GaRu2W [#123], (110) slab, 8.4 Å film | HSE | density of states within about 0.2 eV of the Fermi energy 0.520 states/eV per atom
ordered Al0.5In0.5As0.25Sb0.75 [#5] | r²SCAN | electron effective mass m* 0.07 m_0
SrZnB2O5 [C2], neutral Ar interstitial, 27-atom cell, from the pure elements | TPSS (remark: doubtful: it includes the strain energy of another functional's geometry) | energy of formation 3.2 eV
Sc9ZrAl2 [P4/mmm], neutral Al-on-Sc antisite (site 1 of 4), 24-atom cell | r²SCAN | density of states within about 0.4 eV of the Fermi energy 1.194 states/eV per atom
Co6V7 [#166] | MEAM (force field) | volume per atom 12 Å³/atom
RuZr4 [#87], (100) slab, 11.7 Å film | r²SCAN | density of states within about 0.2 eV of the Fermi energy 1.096 states/eV per atom
SrCaAuAg, (110) film, about 8 Å thick | PBEsol+D3(BJ) | vacuum work function 2.8 eV
Ta7Si [#139] | r²SCAN | ρ 15.31 g/cm^3 | mean nearest-neighbour distance 2.829 Å | mean bond length at the Si site for 8-fold coordination 2.831 Å
NiRh2MgC [#123], Co substitutional on Rh (CoRh), 1 in 12 | r²SCAN | density of states within about 0.4 eV of the Fermi energy 0.415 states/eV per atom
Co3Ti5 [#123], Ta substitutional on Ti (TaTi) (site 1 of 3), 1 in 20 | r²SCAN | a-axis length 2.997 Å | unit-cell edge length c 12.70 Å | ⟨d⟩ from the doped site to its 8 NNs 2.596 Å | change in cell volume per atom 0.521 %
Al3Pd2Ce [#191] | GGA-PBEsol | a-axis length 5.381 Å | unit-cell edge length c 4.202 Å [measured: a = 5.452, c = 4.213 Å (diffraction)]
Zn2Sr [#194], (10-10) slab, 10.0 Å film | HSE | density of states within about 0.2 eV of the Fermi energy 0.545 states/eV per atom
BiCaBa2O6 [#148], Na substitutional on Ca (NaCa), 1 in 4 | r²SCAN | a-axis length 6.155 Å | unit-cell edge length c 14.74 Å | ⟨d⟩ from the doped site to its 6 NNs 2.291 Å | change in cell volume per atom -0.244 %
Ti3TaRu2 [P4/mmm] | GGA-PBEsol | density of states within about 0.4 eV of the Fermi energy 0.647 states/eV per atom
InPdPtSc [#216], (110) slab, 9.2 Å film | TM | vacuum work function 4.1 eV
ordered Cd0.6Hg0.4S0.2Te0.8 [#160] | Stillinger-Weber (force field) | C44 17.79 GPa | VRH Poisson's ratio 0.312 | v_L (polycrystal) 3.293 km/s | polycrystalline transverse sound velocity 1.720 km/s | elastic-constant Debye temperature T_D 180.6 K